Computed values

[r2SCAN+SOC] ordered In₀.₇₅Ga₀.₂₅As (P-4m2, no. 115): enthalpy of formation = -0.39 eV per atom
[r2SCAN] Ba₂Ga₃Si (P6/mmm, no. 191), under biaxial strain of -1% in the (11-20) plane: volume = 27.4 Å³ per atom
[PBEsol+D3(BJ)] CsRbLi₄AsP (Pmm2, no. 25): enthalpy of formation = -0.65 eV per atom
[r2SCAN] Fe₃GaAl₂ (P4/mmm, no. 123), under biaxial strain of -3.6% in the (001) plane: lowest q = 0 optical phonon frequency ν_opt (minus sign if imaginary) = 119.1 cm^-1
[r2SCAN+D3(BJ)-ATM] RbLiZrF6 (P312) (remark: doubtful): reciprocal of the direction-averaged inverse hole effective mass = 6.787 m₀
[LDA] CuInSe2 (Pm), at 0.5 GPa: volume = 21.5 Å³ per atom; vs lab value: CuInSe2 (I-42d) at ambient pressure: volume = 24.30 Å³/atom (293 K, diffraction)
[PBEsol] Zn₂InPN₄ (Pmn2₁, no. 31): total (electronic + ionic) dielectric constant = 11.3
[HISS+SOC] Sr₂ThAg₂S₅ (C2/m, no. 12): average electron effective mass = 0.54 m₀